DFT results

In4PAs2Sb (space group P-4m2) by TM → atomic volume 28.9 Å3/atom
CdZnSeTe (space group R3m) by PBEsol0 → atomic volume 27.8 Å3/atom
Ag4Sn3Se8 (space group R-3m) by r2SCAN → atomic volume 25.0 Å3/atom
Ba3SrRh2O8 (space group P-3m1) by r2SCAN → atomic volume 17.2 Å3/atom
Gd2Rh3Al (space group R-3m), under an applied pressure of 2.5 GPa by r2SCAN → atomic volume 17.6 Å3/atom
CdS (space group R3m) by PET-OMat-S+D3(BJ) (machine-learned potential) → atomic volume 25.2 Å3/atom; vs measured: CdS (F-43m): volume 24.81 Å³/atom (diffraction)
Ba2CaSeO6 (space group Fm-3m) by LDA → atomic volume 13.5 Å3/atom
IrPb (space group Cmcm) by HSE06 → atomic volume 20.7 Å3/atom; vs measured: IrPb (P63/mmc): volume 19.21 Å³/atom (diffraction)
LuNi3Si2 (space group P6/mmm), +0.5% biaxial strain in the (0001) plane by PBEsol → atomic volume 13.4 Å3/atom
MnCoZn2 (space group I4/mmm), under an applied pressure of 9 GPa by r2SCAN → atomic volume 12.0 Å3/atom
Nb2V2S5Se3 (space group P3m1), at 3 GPa by rev-vdW-DF2 → atomic volume 17.8 Å3/atom
MnCoPt6Ni6 (space group Cm) by r2SCAN → atomic volume 13.2 Å3/atom
MoReTe4 (space group P-6m2), at 4 GPa by rev-vdW-DF2 → atomic volume 23.3 Å3/atom
Ga2Al4P3Sb3 (space group Pmm2) by PBEsol → atomic volume 24.4 Å3/atom
C14H8Hg2I4S6 (space group P-1) by HSE06+D3 (remark: doubtful: the cell may not be fully relaxed) → atomic volume 19.0 Å3/atom; vs measured: volume 17.91 Å³/atom (100 K, diffraction)
HfRhP (space group Pnma) by r²SCAN+SOC → atomic volume 14.9 Å3/atom